## Li2EuGeS4 (space group I-42m)
DFT-HSE06 results
calculated least direct gap: 2.25 eV

## GdCd4O(BO3)3 (space group Cm)
optB86b-vdW results
volume: 12 Å³/atom
measured: volume = 12.04 Å³/atom (293 K, diffraction)

## tetragonal BiOBr (space group P4/nmm), on the r2SCAN+rVV10 structure
PBEsol with ACBN0's U's results
calculated band gap: 2.7 eV
measured: band gap = 2.7 eV (matlockite, approximate value)

## full-Heusler SnZrNi₂
AM05 results
lattice constant a: 6.222 Å
measured: a = 6.276 Å (diffraction)

## Ta2NiS5 (space group Cmcm)
optB88-vdW results
volume: 20 Å³/atom

## Ba3V4O13 (space group C2/c)
r2SCANh results
remark: of the electrons alone, at long wavelengths
refractive index: 1.79
birefringence: 0.0480

## Cu4O3 (space group I41/amd)
r2SCANh results
lattice constant a: 5.787 Å
lattice constant c: 9.849 Å
measured: a = 5.837, c = 9.932 Å

## Sn₃ZnCs₂Se₈ (space group P2₁2₁2₁, no. 19), using the r2SCAN-rVV10 relaxed structure
HSE06 with spin-orbit coupling results
calculated band gap: 1.9 eV
measured: band gap = 2.12 eV (orthorhombic)

## half-Heusler CoZrSb
DFT-PBEsol results
lattice constant a: 6.022 Å
measured: a = 6.068 Å (MgAgAs type (half-Heusler))

## YAG (Al₅Y₃O₁₂)
PBEsol, Reuss's bound at 300 K, on the crystal relaxed again in that results
bulk modulus: 173 GPa
measured: bulk modulus = 185 GPa (garnet, single crystal)

## body-centered cubic V
DFT (LDA) results
elastic constant C33: 315 GPa
elastic constant C44: 11.4 GPa
elastic constant C66: 11.4 GPa
measured: C44 = 43.76 GPa (single crystal, 300 K, adiabatic)

## AlTa₄C₃ (space group P6₃/mmc, no. 194)
BLYP results
remark: the same as without the splitting, since it is a metal in BLYP
highest phonon at Γ with LO-TO splitting: 638 cm⁻¹

## antifluorite Mg₂Ge
vdW-DF-cx results
volume: 22 Å³/atom

## Mn₂O₃ (space group Pbca, no. 61)
BEEF-vdW results
formation energy: -1.7 eV/atom
measured: formation enthalpy = -958 kJ/mol, or -1.99 eV/atom (orthorhombic)

## LiLuF4 (space group I41/a)
revPBE+D3 results
formation energy: -3.7 eV/atom

## bismuthinite (Bi2S3) (space group Pnma)
vdW-DF-cx results
isotropic shear modulus: 22.6 GPa
isotropic Young's modulus: 57.3 GPa
isotropic Poisson's ratio: 0.269
elastic constant C11: 55.5 GPa
elastic constant C12: 27.3 GPa
elastic constant C13: 22.7 GPa
measured: Young's modulus = 41.5 GPa

## B2 RhSc (space group Pm3̄m, no. 221)
revPBE+D3 results
formation energy: -1.1 eV/atom
measured: formation enthalpy = -189 kJ/mol

## Ga₃Rh (space group P4₂/mnm, no. 136)
vdW-DF2 results
formation energy: -0.3 eV/atom
measured: formation enthalpy = -179 kJ/mol (by direct synthesis calorimetry)

## zincite (ZnO), geometry optimized at the r²SCAN-D4 level
DFT-r2SCAN results
electronic permittivity: 4.35
measured: electronic permittivity = 3.7 (optical frequencies)

## Pb₂RbCl₅ (space group P2₁/c, no. 14), using the r2SCAN-rVV10 relaxed structure
CAM-B3LYP results
calculated least direct gap: 7.52 eV
measured: band gap = 4.83 eV (monoclinic)

## Tl₃AsS₄ fangite, using the r2SCAN-rVV10 relaxed structure
DFT-HSE06 results
calculated band gap: 2.2 eV
measured: band gap = 1.8 eV

## rock salt LiCl
PBEsol, Reuss's bound at 300 K, on the crystal relaxed again in that results
bulk modulus: 29 GPa
measured: bulk modulus = 29.53 GPa (rock salt, 295 K, isothermal, ultrasonic pulse)

## CsCl-type IrY
HSEsol results
formation energy: -0.9 eV/atom
measured: formation enthalpy = -132 kJ/mol (powder, direct synthesis calorimetry at 1473 K)

## Cs2CuCl4 (space group Pnma)
r2SCAN+U+rVV10 results
isotropic shear modulus: 6.37 GPa
isotropic Young's modulus: 17.0 GPa
isotropic Poisson's ratio: 0.332
elastic constant C11: 30.5 GPa
elastic constant C12: 8.0 GPa
elastic constant C13: 12.5 GPa